Calculated properties

Task: estimate the PBEsol result for an isolated sheet of Mn2P2S3Te3 (remark: doubtful).
Answer: work function 4.85 eV

Q: What does PBE give for β-Mn2V2O7 (C2/m) (+2.4% uniaxial strain along [010], other dimensions held)?
A: The highest spin moment of any atom is 4.165 μ_B, the strain energy per atom is 2.939 meV/atom and the uniaxial tensile stress (negative in compression) is 3.291 GPa.
In experiments on unstrained Mn2V2O7 (alpha, triclinic, P-1), the ordered moment is 5.19 μB (single crystal, for Mn, 4 K, single-crystal neutron diffraction refinement).

Q: What does r2SCAN give for NbWAs2P2 (Cm)?
A: The minimum first-shell coordination distance d_min of Nb is 2.617 angstrom and the longest Nb bond length in the first coordination shell is 3.324 angstrom.

Q: What does PBEsol give for Fe3TlTe3 (P63/m, #176) (under uniaxial strain of +2% in the [0001] direction)?
A: The net spin moment is 0.87 μB/atom.

Task: estimate the r2SCAN result for strontium magnesium niobate (P-3m1, #164) (keeping the Ba3MgNb2O9 lattice) (remark: without LO-TO splitting).
Answer: maximum zone-center phonon frequency (no LO-TO splitting) 792 cm⁻¹

Task: estimate the r2SCAN result for alpha-Ti3Au.
Answer: K0 144 GPa

Task: estimate the PBEsol result for Fe5CoPtNi (P4/mmm, #123) (under uniaxial strain of -0.8% in the [010] direction).
Answer: net spin moment 1.91 μB/atom

Task: estimate the MACE-MPA-0 (machine-learned potential) result for MgPbS2 (Pmmn).
Answer: ΔHf -0.91 eV per atom